Within HSE06, MgLu2HfO6 (R3) is found to have a calculated min. direct gap of 6.370 eV and a median optical transition energy of 11.20 eV.
AlTaO<sub>4</sub> (P1, triclinic) (in the unit cell of GaTaO<sub>4</sub>) was studied in r2SCAN, where its mean nearest-neighbour (NN) spacing equals 1.906 Å and its mean distance between the aluminum site and the 6 closest atoms equals 1.989 Å.
Within HSE06, ScCoBC (Pmm2, orthorhombic) is found to have a calculated E<sub>gap</sub> of 0.00 eV.
PbHg2S3 (P3m1) (on the lattice of PbCd2S3) was studied in DD-PBE0, where its calculated E<sub>gap</sub> equals 0.91 eV.
Within r²SCAN+D3(BJ), Pt3TaTeSe7 (Pm) is found to have an E<sub>form</sub> of -0.50 eV/atom.
Within WC, CaGeH6 (R-3) is found to have an average volume per atom of 9.5 A^3/atom.
Within GAM, Al<sub>4</sub>NP<sub>2</sub>As (Pm, monoclinic) (in the unit cell of Ga<sub>4</sub>NP<sub>2</sub>As) (remark: doubtful: the gap is so narrow that the bands may be crossed or inverted) is found to have a calculated min. direct gap of 0.076 eV.
Within M11, Ag2CdSnTe4 (I-42m) (+1% uniaxial strain along [001]) is found to have a threshold energy for strong absorption (10 per micrometer) of 4.591 eV, a R(589 nm) of 16.44 %, a refractive index at 589 nm of 2.364, an extinction coefficient at 589 nm of 0.000, a refractive index at 193 nm of 2.544 and an extinction coefficient at 193 nm of 0.865.
Within HSE06, RuGaH<sub>6</sub> (R-3, rhombohedral) (remark: doubtful: it relaxed to a cell whose proportions differ from the given one's by over 8%) is found to have a net magnetic moment μ of 0.12 Bohr magnetons per atom.
Ge3S4Te2 (C2/m) was studied in r²SCAN+D3(BJ), where its mean distance between the Ge site and its first-shell neighbors equals 2.511 Å.
Within MACE-MPA-0 (machine-learned potential), V<sub>2</sub>MoTiN<sub>4</sub> (P-6m2, hexagonal) (in the unit cell of V<sub>2</sub>MoCrN<sub>4</sub>) is found to have a shear modulus (VRH average) of 182.4 GPa, a VRH Young's modulus of 478.8 GPa, an elastic stiffness c11 of 632.7 GPa, an elastic stiffness c12 of 277.3 GPa, an elastic stiffness c13 of 310.6 GPa and an elastic stiffness c33 of 794.3 GPa.
PbSn<sub>4</sub>ZnSe<sub>6</sub> (P2/m, monoclinic) was studied in PBEsol, where its average volume per atom equals 25.4 A^3/atom.
ScTiCo<sub>2</sub> (P4/mmm, tetragonal) was studied in r2SCAN, where its net magnetic moment μ equals 0.28 Bohr magnetons per atom.
Within TPSS, CdHgSSe (P3m1, trigonal) (biaxial ε<sub>∥</sub> = -1.6%, (0001) plane) is found to have a strain energy per atom of 3.599 meV per atom and a mean biaxial stress (tension positive) of -1.257 GPa.
Within PBEsol, BeSe<sub>2</sub> (Pnnm, orthorhombic) is found to have an average volume per atom of 17.3 A^3/atom.
CaSn2Se3 (P-3m1) was studied in PBEsol, where its elastic stiffness c33 equals 82.61 GPa, its elastic stiffness c44 equals 46.43 GPa, its median optical transition energy equals 2.851 eV, its Voigt-Reuss-Hill Poisson ratio ν<sub>VRH</sub> equals 0.264, its longitudinal sound velocity v<sub>l</sub> (polycrystalline) equals 4.201 km/s and its transverse wave speed c<sub>T</sub> in a polycrystalline solid equals 2.378 km/s.
Within PBEsol, La<sub>2</sub>NiSb (Pnma, orthorhombic) is found to have a bulk modulus of 61 GPa.
Within HSE06, Ti<sub>4</sub>Nb<sub>5</sub> (P-3m1, trigonal) is found to have a density of states N(E) averaged over approximately E<sub>F</sub> ± 0.2 eV of 1.214 states/eV per atom.
SrIrNi (Imma, orthorhombic) was studied in r2SCAN, where its density of states N(E) averaged over approximately E<sub>F</sub> ± 0.2 eV equals 0.681 states/eV per atom, its shear modulus (VRH average) equals 49.69 GPa, its VRH Young's modulus equals 131.2 GPa, its Voigt-Reuss-Hill Poisson ratio ν<sub>VRH</sub> equals 0.321, its longitudinal sound velocity v<sub>l</sub> (polycrystalline) equals 4.229 km/s and its transverse wave speed c<sub>T</sub> in a polycrystalline solid equals 2.173 km/s.
Within r2SCAN, Pd<sub>3</sub>Ni<sub>2</sub> (C2/c, monoclinic) (ferromagnetic order) is found to have an E<sub>form</sub> of 0.02 eV/atom.
BaSrZn<sub>4</sub>O<sub>6</sub> (C2/m, monoclinic) was studied in rigid-ion Morse (force field) (remark: doubtful: it relaxed to a cell whose proportions differ from the given one's by over 8%; without LO-TO splitting), where its ω<sub>max</sub>(Γ) equals 651 cm^-1.
9R-BaRuO3 (R-3m) (+2% biaxial strain in the (0001) plane) was studied in MS1, where its density of states N(E) averaged over approximately E<sub>F</sub> ± 0.4 eV equals 0.604 states/eV per atom.
Within PET-OMAD-S (machine-learned potential), In<sub>6</sub>N<sub>4</sub>PAs (P3m1, trigonal) is found to have an average volume per atom of 18.8 A^3/atom.
Within SCAN, Y<sub>2</sub>BiO<sub>2</sub> (I4/mmm, tetragonal) (uniaxial strain ∥ [100]: +3.6%) is found to have a density of states N(E) averaged over approximately E<sub>F</sub> ± 0.2 eV of 0.119 states/eV per atom.
In<sub>4</sub>AlP<sub>3</sub>Sb<sub>2</sub> (Imm2, orthorhombic) (in the unit cell of In<sub>4</sub>AlAs<sub>3</sub>Sb<sub>2</sub>) was studied in r2SCAN, where its Debye characteristic temperature from elastic data equals 268.8 K.
Within WC, LiBGeS<sub>4</sub> (I-4, tetragonal) is found to have a directional harmonic mean hole mass ⟨1/m<sub>h</sub>*⟩⁻¹ of 0.686 m0.
Within r2SCAN, Zr2CoPtCu2Sn2 (P-4m2) is found to have an average volume per atom of 16.5 A^3/atom.
Measurements on Pd2USi2 (I4/mmm) find a volume of 17.67 Å³/atom (diffraction). tetragonal Pd2USi2 (I4/mmm) was studied in HSE06, where its average volume per atom equals 17.3 A^3/atom.
Within HSE06+D3(BJ), Zn2In2S2Se3 (P-3m1) is found to have a calculated min. direct gap of 1.345 eV and a directional harmonic mean hole mass ⟨1/m<sub>h</sub>*⟩⁻¹ of 0.567 m0.
Within PBEsol, ZnSiPBi (Cc, monoclinic) is found to have a transverse wave speed c<sub>T</sub> in a polycrystalline solid of 2.445 km/s and a Debye characteristic temperature from elastic data of 282.3 K.
Within r²SCAN+D3(BJ), MoAl8 (I4/mmm) is found to have a density of states N(E) averaged over approximately E<sub>F</sub> ± 0.2 eV of 0.465 states/eV per atom.
ZrNb<sub>3</sub>Mo<sub>3</sub>Al (R3, rhombohedral) was studied in PBEsol (remark: doubtful: the average over energy may be far from the value at the Fermi level itself, and can even change the other way), where its density of states N(E) averaged over approximately E<sub>F</sub> ± 0.2 eV equals 0.668 states/eV per atom.